formula; space group; method; volume per atom [Å³/atom]; observed
AcVO4; Cmce; r2SCAN; 16.2; -
Ta2NbS6; C2/m; rev-vdW-DF2; 19.8; -
TiO2; P41212; r2SCAN; 12.1; TiO2 (P42/mnm): volume 10.41 Å³/atom (diffraction)
V5O12; P-1; r2SCAN+U; 15.1; -
BaSrSiO4; P3; r2SCAN; 15.7; -
Ca2C3; C2/m; r2SCAN; 14.6; -
AgScW2O8; C2/c; r2SCAN; 12.3; -
BAs (boron arsenide); P63mc; r2SCAN; 13.7; BAs (F-43m): volume 13.63 Å³/atom (diffraction)